Simulation summary

Mn2CoNi [P4/mmm] was studied in DFT-PBEsol, where its electronic density of states near the Fermi level (within about 0.2 eV) equals 0.827 states/eV per atom, its mean Fermi velocity ⟨vF⟩ equals 2.570 10⁵ m/s, its spin polarization ratio near the Fermi energy equals 42.92 % and its largest local spin magnetic moment μ_spin equals 3.087 μ_B.
Within DFT-r2SCAN, 4H-silver is found to have an electronic density of states near the Fermi level (within about 0.2 eV) of 0.267 states/eV per atom and a mean Fermi velocity ⟨vF⟩ of 14.28 10⁵ m/s.
The (11-20) surface of TiTaCN [R3m] (9.2 Å film) was studied in DFT-PBE (remark: doubtful), where its electronic density of states near the Fermi level (within about 0.2 eV) equals 0.299 states/eV per atom.
the C49 titanium disilicide(001) surface [Cmcm] (3.6 Å thin film) was studied in DFT-PBE, where its electronic density of states near the Fermi level (within about 0.2 eV) equals 0.721 states/eV per atom.
Within DFT-PBE, the orthorhombic MgScGe₂(010) surface [Amm2] (6.1 Å thin film) is found to have an electronic density of states near the Fermi level (within about 0.2 eV) of 0.738 states/eV per atom.
Within DFT (LDA), the (001) surface of rock-salt TiC [Fm-3m] (6.4 Å film) is found to have an electronic density of states near the Fermi level (within about 0.2 eV) of 0.201 states/eV per atom.
The (110) surface of PtNi3Al4 [P4/mmm] (4.1 Å film) was studied in r2SCAN+rVV10, where its electronic density of states near the Fermi level (within about 0.2 eV) equals 0.640 states/eV per atom.
The (100) surface of Ni2Cu5 [C2/m] (8.2 Å film) was studied in DFT-r2SCAN, where its electronic density of states near the Fermi level (within about 0.2 eV) equals 0.610 states/eV per atom.
Within rev-vdW-DF2, the (110) surface of WGeSi [I4mm] (9.2 Å film) is found to have an electronic density of states near the Fermi level (within about 0.2 eV) of 0.558 states/eV per atom.
Within DFT-PBEsol, the monoclinic Co₄Pd₃(100) surface [C2/m] (5.2 Å thin film) is found to have an electronic density of states near the Fermi level (within about 0.2 eV) of 1.248 states/eV per atom, a spin polarization ratio near the Fermi energy of -71.14 % and a largest local spin magnetic moment μ_spin of 1.948 μ_B.
The (001) surface of RuO2 [P42/mnm] (7.7 Å film) was studied in DFT-r2SCAN, where its electronic density of states near the Fermi level (within about 0.2 eV) equals 0.482 states/eV per atom.
Within DFT-PBE, the monoclinic ordered W₀.₅Mo₀.₅Si₂(100) surface [C2/m] (15.7 Å thin film) is found to have an electronic density of states near the Fermi level (within about 0.2 eV) of 0.292 states/eV per atom.
Within DFT-PBEsol, the η-AuSn₄(001) surface [Ccce] (10.0 Å thin film) (remark: doubtful) is found to have an electronic density of states near the Fermi level (within about 0.2 eV) of 0.515 states/eV per atom.
cubic Fe₃Ge [Pm3̄m] was studied in DFT-PBE, where its electronic density of states near the Fermi level (within about 0.2 eV) equals 0.731 states/eV per atom, its mean Fermi velocity ⟨vF⟩ equals 2.570 10⁵ m/s, its spin polarization ratio near the Fermi energy equals -53.67 % and its largest local spin magnetic moment μ_spin equals 2.193 μ_B. As measured, Fe3Ge (Pm-3m) has an ordered moment of 2.2 μB (for Fe, by magnetisation measurements).
the cubic LiPd₂Sn(110) surface [Fm3̄m] (6.7 Å thin film) was studied in RPBE (remark: doubtful), where its electronic density of states near the Fermi level (within about 0.2 eV) equals 0.497 states/eV per atom.
Within DFT-PBE, the monoclinic Co₃NiSi₄(001) surface [P2₁] (8.9 Å thin film) is found to have an electronic density of states near the Fermi level (within about 0.2 eV) of 0.501 states/eV per atom.